* GeSb4S7 (space group P-3m1): DFT (LDA) cell volume per atom 22.0 Å³ per atom
* MoSi2 (space group Cmcm, no. 63): DFT-r2SCAN cell volume per atom 13.6 Å³ per atom [experiment: MoSi2 (I4/mmm): volume = 13.42 Å³/atom (diffraction)]